First-principles data

HSE06@PBE run on Ge2SSe [Pmc21, orthorhombic] finished: calculated band gap = 1.7 eV; vs measured: Ge2SSe (alloy, Pnma): band gap 1.28 eV (optical absorption)
PBE0+D4 run on CuPt-ordered InGaSb2 [R3m] finished: calculated band gap = 0.8 eV; vs measured: Ga0.5In0.5Sb (alloy, F-43m): band gap 0.43 eV
DFT-r2SCAN run on YRh2Ge2 [I4/mmm], (100) surface, 4.1 Å film finished: calculated band gap = 0.0 eV
DFT-PBEsol run on Ru3RhCo2Al6 [Cmmm, orthorhombic] finished: calculated band gap = 0.0 eV
DFT-PBEsol run on InGa2ScN4 [P3m1, trigonal], (11-20) face, film thickness 6.7 Å finished: calculated band gap = 1.5 eV
PBE+D3(BJ) run on Sb2S3 [R-3m], sheet, 1 layer finished: calculated band gap = 0.7 eV; vs measured: bulk Sb2S3 (antimonite, Pnma): band gap 1.7 eV
DFT-PBE run on Ca4BiSbO [I4mm, tetragonal] finished: calculated band gap = 0.9 eV
DFT-PBEsol run on RuIr [P-6m2], (11-20) surface, 5.5 Å film finished: calculated band gap = 0.0 eV
DFT-PBE run on HfTiS6, ultrathin sheet finished: calculated band gap = 0.6 eV
PBE+D3 run on Ba4Zn2AsPBi2 [Cm, monoclinic] finished: calculated band gap = 0.4 eV
PW91 run on WMoGeSi3 [P4mm] finished: calculated band gap = 0.0 eV
PBEsol+D3(BJ) run on In2CTe [R3m, rhombohedral], (11-20) face, film thickness 7.9 Å finished: calculated band gap = 0.7 eV
r2SCAN+D3(BJ) run on wurtzite AlP [P63mc] finished: calculated band gap = 2.3 eV; vs measured: AlP (adamantine, F-43m): band gap 2.41 eV (300 K)
PBE+D3(BJ) run on In3Se2S [Cm, monoclinic], ultrathin sheet, 1 ML finished: calculated band gap = 1.7 eV
revPBE run on Ti2SiTe6 [C2/m, monoclinic], (010) face, film thickness 3.6 Å finished: calculated band gap = 0.5 eV
RPBE run on NbC, (110) film, about 13 Å thick, with W for the outermost Nb finished: calculated band gap = 0.0 eV